Crystal & Symmetry & Case & observed & Functional & Remark & Result \\
\hline
6R-CaSi2 & R-3m & - & CaSi2 (P-3m1): volume = 22.25 Å³/atom (diffraction) & LAK & - & volume 22.0 Å³ per atom \\
Co & Fm-3m & - & volume = 11.13 Å³/atom (diffraction) & r2SCAN & - & volume 10.9 Å³ per atom \\
ZrZn$_{3}$ & C2/m & lattice fixed to that of ZrAl$_{3}$ & - & PBEsol & - & nearest-neighbor distance averaged over all atoms 2.761 Å; Zn-site bond length averaged over the 12 nearest neighbours 2.900 Å \\
Ni$_{6}$GaSn & P-6m2 & +2.4% biaxial strain parallel to (0001) & - & PBE & - & computed bandgap 0.00 eV \\
B2 iron monoaluminide & - & - & - & PBE & - & magnetization M 0.36 μB/atom \\
15R-ZnS & R3m & -3% biaxial strain in the (0001) plane, other dimensions held & - & Stillinger-Weber (force field) & - & E(ε) − E(0) 28.61 meV/atom; average in-plane stress (σ$_{xx}$ + σ$_{yy}$)/2 (tensile > 0) -9.805 GPa \\
SnSSe & C2/m & under uniaxial strain of +1% in the [010] direction & SnSSe (alloy, P-3m1): band gap = 1.59 eV (nanostructure, diffuse reflectance) & r2SCAN+rVV10 & - & computed bandgap 0.87 eV \\
Hg$_{8}$SSe$_{3}$Te$_{4}$ & C2/m & - & - & PBEsol & - & ρ$_{calc}$ 10.06 g/cm3; nearest-neighbor distance averaged over all atoms 2.851 Å; a-axis lattice constant 14.31 Å; unit-cell parameter b 8.219 Å; c-axis lattice parameter 7.071 Å; β (conventional cell) 109.0 ° \\
CaLa$_{2}$HfZn$_{4}$ & R-3m & - & - & LDA & - & electronic DOS in a window of about ±0.2 eV centered on the Fermi energy 0.962 states/eV per atom \\
B1 aluminum nitride & - & - & AlN (P63mc): electronic permittivity = 4.6; AlN (wurtzite, P63mc): refractive index = 2.15 (300 K, infrared) & PBEsol & - & ε$_{∞}$ (isotropic average) 5.087; long-wavelength refractive index n$_{∞}$ averaged over polarisation directions 2.255; Δn (n$_{e}$ − n$_{o}$) 0.000 \\
CaCo$_{4}$O$_{8}$ & R-3m & - & - & revPBE & - & largest atomic spin magnetic moment 0.436 μ_B \\
GeSi$_{3}$ & P3m1 & at a pressure of 2 GPa & - & TPSS & - & directionally averaged hole effective mass (harmonic mean) 0.225 m_0 \\
Cd$_{2}$SeTe & P3m1 & +3% biaxial strain parallel to (0001) & - & PBE+D3 & - & E(ε) − E(0) 11.26 meV/atom; average in-plane stress (σ$_{xx}$ + σ$_{yy}$)/2 (tensile > 0) 1.974 GPa \\
LiMgZnMn$_{3}$O$_{8}$ & R3m & -0.75% biaxial strain parallel to (0001) & - & SevenNet-l3i5 (machine-learned potential) & - & volume 10.6 Å³ per atom \\
NaLiZr$_{4}$O$_{8}$ & F-43m & - & - & PET-OMat-S (machine-learned potential) & - & volume 13.8 Å³ per atom \\
Li$_{3}$AlAs$_{2}$Mo$_{2}$O$_{14}$ & P-1 & +2.4% axial strain along [001] at fixed cross-section & - & PBE & - & E(ε) − E(0) 2.296 meV/atom; uniaxial stress (+ tensile, − compressive) 3.011 GPa \\
perovskite cesium cadmium fluoride & - & - & - & HSE06 & - & computed min. direct gap 6.757 eV \\
TiNbRu4Al2 & P4/mmm & - & - & PET-OMat-S (machine-learned potential) & - & min. optical phonon freq. at Γ (imag. as negative) 143.7 cm^-1 \\
Ga$_{2}$InN$_{3}$ & P-3m1 & - & - & PET-MAD-S 1.6 (machine-learned potential) & - & volume 10.5 Å³ per atom \\
WCu & R-3m & - & - & PBEsol & - & volume 13.9 Å³ per atom \\
In5Ga2PAs6 & R3m & - & - & GFN1-xTB (tight binding) & without LO-TO splitting & highest phonon wavenumber at q = 0 (without LO–TO splitting) 348 cm^-1 \\
CsMn$_{2}$P$_{2}$ & I4/mmm & in the ferromagnetic phase & - & WC & doubtful: it includes the strain energy of another functional's geometry & formation energy per atom -0.52 eV/atom \\
Ga$_{4}$AlP$_{4}$As & Imm2 & +1.6% biaxial strain parallel to (001) & - & PBEsol & - & distance from aluminum to the furthest atom in its first coordination sphere 2.439 Å; lattice strain perpendicular to the (001) planes -1.490 % \\
Hf$_{2}$Zr$_{2}$N$_{3}$ & R3m & - & - & MACE-MPA-0 (machine-learned potential) & - & min. optical phonon freq. at Γ (imag. as negative) 71.96 cm^-1 \\
β-diniobium nitride & P-31m & -1.2% biaxial strain parallel to (0001) & - & PET-OMat-S (machine-learned potential) & - & E(ε) − E(0) 3.683 meV/atom; average in-plane stress (σ$_{xx}$ + σ$_{yy}$)/2 (tensile > 0) -3.570 GPa \\
NbTi$_{3}$Si$_{2}$Ge$_{2}$ & Pmm2 & - & - & PBEsol & - & volume 15.4 Å³ per atom \\
vanadium dioxide & P4$_{2}$nm & - & VO2 (monoclinic, P21/c): density = 4.65 g/cm³ (X-ray density) & PBE & not the ground state & ρ$_{calc}$ 4.550 g/cm3; nearest-neighbor distance averaged over all atoms 1.840 Å; a-axis lattice constant 4.580 Å; c-axis lattice parameter 2.885 Å; V-site bond length averaged over the 6 nearest neighbours 1.947 Å \\
In$_{2}$SeS & Pmn2$_{1}$ & - & - & GW (G₀W₀@PBE) & - & computed min. direct gap 2.300 eV \\
Pt$_{3}$Ge & C2/m & at a pressure of 12 GPa & - & PBE & doubtful & electronic DOS in a window of about ±0.2 eV centered on the Fermi energy 0.243 states/eV per atom \\
Sr3Ru2O7 & I4/mmm & - & - & optB88-vdW & - & computed bandgap 0.00 eV \\
GeSe & - & sheet, +1.5% biaxial strain in its plane & - & PBE & - & CBM depth below vacuum 3.50 eV \\
Ag$_{2}$HN & R3m & - & - & r2SCAN+rVV10 & - & electronic DOS in a window of about ±0.2 eV centered on the Fermi energy 0.160 states/eV per atom; Fermi-surface average of v$_{F}$ 2.170 10⁵ m/s \\